Calculated properties

| compound | symmetry | case | method | remark | result | experiment |
|---|---|---|---|---|---|---|
| IrRu3 | Imm2 | (100) in-plane biaxial strain of -1.6% | GGA-PBEsol | - | volume 13.2 Å³ per atom | - |
| α-Ti | P63/mmc | - | AM05 | - | volume 16.8 Å³ per atom | volume 17.66 Å³/atom (diffraction) |
| wurtzite aluminum nitride | P63mc | - | B3PW91 | - | calculated smallest direct gap 5.906 eV | band gap 6.02 eV (wurtzite, 298 K) |
| B20 iron monosilicide | - | -4.5% [111] uniaxial strain | GGA-PBEsol | - | energy relative to the unstrained cell 29.74 meV/atom; uniaxial stress, positive in tension -20.05 GPa | - |
| In2CuGeO6 | P-6m2 | - | rSCAN | - | density of states within about 0.2 eV of the Fermi level 0.081 states/eV per atom; spin polarisation near the Fermi level -46.91 %; largest spin moment on one atom 0.732 μB | - |
| ordered ZrSe1.5S0.5 | - | isolated sheet | GGA-PBE | - | calculated band gap 0.44 eV | - |
| CaTi2PAs | P3m1 | at 4 GPa | DFT-LDA | - | volume 18.5 Å³ per atom | - |
| ordered GeS0.25Se0.75 | Pm | at 4 GPa | HSE | - | calculated smallest direct gap 1.335 eV | - |
| MgCd2S3 | P3m1 | +3.6% biaxial strain parallel to (0001), zero out-of-plane strain | PET-OMat-S (machine-learned potential) | - | energy relative to the unstrained cell 23.38 meV/atom; mean in-plane stress, positive in tension 3.843 GPa | - |
| ordered In0.75Ga0.25Se0.75S0.25 | P3m1 | - | r²SCAN+rVV10 | doubtful: it includes the strain energy of another functional's geometry | formation energy -0.66 eV per atom | - |
| hcp niobium | - | - | optB88-vdW | - | volume 18.8 Å³ per atom | Nb (Im-3m): volume 17.98 Å³/atom (diffraction) |
| GaAlB2N4 | Cm | +1.5% uniaxial strain along [001] | GGA-PBEsol | - | longest distance from B to its first shell of neighbours 1.714 Å; mean transverse strain -0.330 % | - |
| LaPd2Sb2 | P4/nmm | +0.5% biaxial strain in the (100) plane | optB88-vdW | - | calculated band gap 0.00 eV | unstrained LaPd2Sb2 (P4/nmm): band gap 0 eV (a metal, no gap) |
| TiTa7Al2C6 | P3m1 | -0.5% biaxial strain in the (0001) plane | r²SCAN | - | density of states within about 0.4 eV of the Fermi level 0.243 states/eV per atom; energy relative to the unstrained cell 1.062 meV/atom; mean in-plane stress, positive in tension -2.576 GPa | - |
| CuEuSrO4 | I4mm | - | MACE-MPA-0 (machine-learned potential) | - | shear modulus (Hill average) 61.05 GPa; Young's modulus (Hill average) 157.4 GPa; elastic constant C11 199.8 GPa; elastic constant C12 68.24 GPa; elastic constant C13 91.13 GPa; elastic constant C33 229.6 GPa | - |
| CeB2C2 | P4/mbm | - | GGA-PBE | - | magnetic moment 0.14 μB per atom | - |
| wurtzite magnesium oxide | P63mc | -2.4% [1-100] uniaxial strain | PBE0@PBE | - | calculated smallest direct gap 5.905 eV | unstrained MgO (Fm-3m): band gap 7.7 eV (direct, optical) |
| barium orthotitanate | I4/mmm | - | PET-MAD-S 1.6 (machine-learned potential) | - | bulk modulus 111 GPa | - |
| Cu2FeSnS4 | I-42m | +3% uniaxial strain along [110] | GGA-PBE | - | volume 20.4 Å³ per atom | unstrained Cu2FeSnS4 (I-42m): volume 19.91 Å³/atom (diffraction) |
| ordered In0.25Ga0.25Al0.5Sb | Cm | - | DFT-LDA | - | longitudinal speed of sound in a polycrystal 4.274 km/s; transverse speed of sound in a polycrystal 2.417 km/s; elastic Debye temperature 259.0 K | - |
| RuZrSr2O6 | I4/m | (001) in-plane biaxial strain of -1.5% | GGA-PBEsol | - | spin polarisation near the Fermi level -94.29 %; largest spin moment on one atom 1.382 μB; energy relative to the unstrained cell 6.569 meV/atom; mean in-plane stress, positive in tension -5.146 GPa | - |
| InGa3As4 | Cm | - | GGA-PBE | - | calculated band gap 0.00 eV | In0.25Ga0.75As (alloy, F-43m): band gap 1.18 eV (film, strained on GaAs, optical measurement) |
| ordered Ga0.75Al0.25N | P3m1 | +2% [0001] uniaxial strain | GGA-PBE | - | static dielectric constant 10.5 | - |
| CdPb2SeTe2 | P3m1 | at 3 GPa | r²SCAN+D3(BJ) | - | elastic constant C33 86.88 GPa; elastic constant C44 36.26 GPa; Poisson's ratio (Hill average) 0.333; longitudinal speed of sound in a polycrystal 3.447 km/s; transverse speed of sound in a polycrystal 1.725 km/s; elastic Debye temperature 188.6 K | - |
| ordered Hf0.75Ti0.25S2 | I-42m | at 3 GPa | GGA-PBEsol | - | change in volume -2.764 % | - |
| ZrSi2N4 | Pm | - | PET-MAD-S 1.6 (machine-learned potential) | - | formation energy -1.20 eV per atom | - |
| MoTa5N6 | P-6m2 | - | vdW-DF-C09 | - | density of states within about 0.4 eV of the Fermi level 0.174 states/eV per atom | - |
| RuCo2O4 | Imma | - | r²SCAN | - | volume 10.0 Å³ per atom | - |
| CaZnO2 | I41/amd | - | rigid-ion Morse (force field) | - | volume 11.6 Å³ per atom | - |
| B-type gadolinium oxide | - | - | GGA-PBEsol | - | formation energy -3.56 eV per atom | formation enthalpy -3.7718 eV/atom (monoclinic, 298 K) |
| Fe3Ru3Sc2C2 | P-4m2 | - | r²SCAN | doubtful | formation energy -0.17 eV per atom | - |
| ordered Zr0.5Ti0.5Ge | P2/m | - | GGA-PBE | - | volume 18.0 Å³ per atom | - |